Task: estimate the DFT-r2SCAN result for Ba2PtAu (Amm2).
Answer: volume 31.5 Å³/atom

Q: What does DFT-r2SCAN give for orthorhombic As1 Rh2 Sn1 (No. 31)?
A: The volume is 16.9 Å³/atom.

Task: estimate the DFT-r2SCAN result for trigonal Al1 O6 Te1 Y1 (No. 163).
Answer: volume 11.8 Å³/atom

Q: What does r2SCAN+rVV10 give for rhombohedral Hf2 Te3 (No. 148)?
A: The volume is 27.6 Å³/atom.

Q: What does HSE06+D3 give for monoclinic Br4 K1 S1 Ta1 (No. 5)?
A: The volume is 28.8 Å³/atom.

Task: estimate the DFT-r2SCAN result for Na2HfO3 (C2/m).
Answer: volume 12.2 Å³/atom

As measured, NaIn (Fd-3m) has a volume of 24.63 Å³/atom (diffraction).
Q: What does r2SCAN+rVV10 give for B32 NaIn?
A: The volume is 24.1 Å³/atom.

Task: estimate the r2SCAN+rVV10 result for In5As3Se3 (Cm).
Answer: volume 28.6 Å³/atom

Task: estimate the r2SCAN+rVV10 result for Sc3SiN2 (P63/mmc).
Answer: volume 13.7 Å³/atom

Q: What does DFT-r2SCAN give for orthorhombic La1 Rb1 S4 Si1 (No. 62)?
A: The volume is 27.2 Å³/atom.

In experiments on CoAs (Cmcm), the volume is 13.43 Å³/atom (diffraction).
Task: estimate the r2SCAN+rVV10 result for NiAs-type cobalt arsenide.
Answer: volume 13.4 Å³/atom

Task: estimate the r2SCAN+rVV10 result for tetragonal Cu1 Ge3 Sr1 (No. 107).
Answer: volume 19.7 Å³/atom

Q: What does vdW-DF-cx give for Sb4P3O16Se (Cm)?
A: The volume is 14.0 Å³/atom.

Q: What does r2SCAN+U give for Y7HgMn8Te8O48 (P1)?
A: The volume is 12.4 Å³/atom.

Task: estimate the DFT-r2SCAN result for rhombohedral Ag5 Pd3 (No. 166).
Answer: volume 16.2 Å³/atom

Task: estimate the DFT-r2SCAN result for orthorhombic Ca2 Co1 N2 Ni1 (No. 47).
Answer: volume 14.8 Å³/atom

Task: estimate the DFT-r2SCAN result for orthorhombic Au6 Cu5 (No. 71).
Answer: volume 15.3 Å³/atom

Task: estimate the r2SCAN+rVV10 result for GdHCl2 (P63/mmc).
Answer: volume 20.0 Å³/atom

Q: What does r2SCAN+rVV10 give for rhombohedral Al2 C3 N6 (No. 167)?
A: The volume is 10.5 Å³/atom.

Q: What does DFT-r2SCAN give for orthorhombic Ge1 Rh1 Te1 (No. 61)?
A: The volume is 19.9 Å³/atom.

In experiments on CdGa2Te4 (I-4), the volume is 31.32 Å³/atom (diffraction).
Q: What does r2SCAN+rVV10 give for defect chalcopyrite CdGa2Te4 (I-4)?
A: The volume is 32.0 Å³/atom.

Task: estimate the DFT-r2SCAN result for triclinic Ca4 N4 Zr1 (No. 2).
Answer: volume 16.9 Å³/atom

Task: estimate the HSEsol result for SrMg7Hg8Zn16Se32 (P-42m).
Answer: volume 25.0 Å³/atom

Task: estimate the DFT-HSE06 result for tetragonal Cu2 O2 S2 Sr2 Zn1 (No. 139).
Answer: volume 15.9 Å³/atom

Task: estimate the DFT-r2SCAN result for Hf4TiN5 (C2/m).
Answer: volume 11.2 Å³/atom

Task: estimate the DFT-r2SCAN result for Fe3B2 (P4/mbm).
Answer: volume 8.8 Å³/atom

Q: What does r2SCAN+rVV10 give for cubic F48 S7 Te1 (No. 229)?
A: The volume is 14.1 Å³/atom.

Task: estimate the HSE06+D3 result for CdGa2SiAs4 (I-42m).
Answer: volume 22.5 Å³/atom

Task: estimate the r2SCANh result for triclinic As1 O48 Sr24 W7 (No. 2).
Answer: volume 14.1 Å³/atom

Task: estimate the DFT-r2SCAN result for monoclinic Sc2 Te4 V1 (No. 12).
Answer: volume 27.8 Å³/atom

Q: What does DFT-r2SCAN give for tetragonal Ag1 Al1 Cd2 S4 (No. 121)?
A: The volume is 23.2 Å³/atom.

Q: What does DFT-r2SCAN give for hexagonal Dy1 Er3 (No. 194)?
A: The volume is 31.4 Å³/atom.